Computed values

We ran PBEsol, at 300 K with vibrations on SmMo2Si2C [#123] and found that its PBEsol volume at 300 K including vibrational effects is 15.65 Å3/atom.
When B2 ErMg is calculated with PBEsol, at 300 K with vibrations, the PBEsol volume at 300 K including vibrational effects is 25.99 Å3/atom. In experiments on it, the volume is 26.49 Å³/atom (diffraction).
We ran PBEsol, at 300 K with vibrations on AlSiS4 [#12] and found that its PBEsol volume at 300 K including vibrational effects is 22.12 Å3/atom.
We ran PBEsol, at 300 K with vibrations on Ti3Mo2Si3C [#193] and found that its PBEsol volume at 300 K including vibrational effects is 13.42 Å3/atom.
We ran PBEsol, at 300 K with vibrations on DyWN2 [C2/m] and found that its PBEsol volume at 300 K including vibrational effects is 11.82 Å3/atom.
We ran PBEsol, at 300 K with vibrations on MgZn12 [#139] and found that its PBEsol volume at 300 K including vibrational effects is 15.23 Å3/atom.
We ran PBEsol, at 300 K with vibrations on AgAuZn2 [#225] and found that its PBEsol volume at 300 K including vibrational effects is 15.49 Å3/atom. Measurements on AgAuZn2 (Fm-3m) find a volume of 15.60 Å³/atom (diffraction).
When CaC2-type lanthanum dicarbide is calculated with PBEsol, at 300 K with vibrations, the PBEsol volume at 300 K including vibrational effects is 16.66 Å3/atom. Experiment gives LaC2 (I4/mmm) a volume of 16.95 Å³/atom (diffraction).
We ran PBEsol, at 300 K with vibrations on BaAu4Cd2 [I4/mmm] and found that its PBEsol volume at 300 K including vibrational effects is 21.59 Å3/atom.
We ran PBEsol, at 300 K with vibrations on HoRu2P2 [#139] and found that its PBEsol volume at 300 K including vibrational effects is 15.24 Å3/atom.
We ran PBEsol, at 300 K with vibrations on Zr3B5C [#189] and found that its PBEsol volume at 300 K including vibrational effects is 9.92 Å3/atom.
We ran PBEsol, at 300 K with vibrations on V12P7 [#174] and found that its PBEsol volume at 300 K including vibrational effects is 12.45 Å3/atom.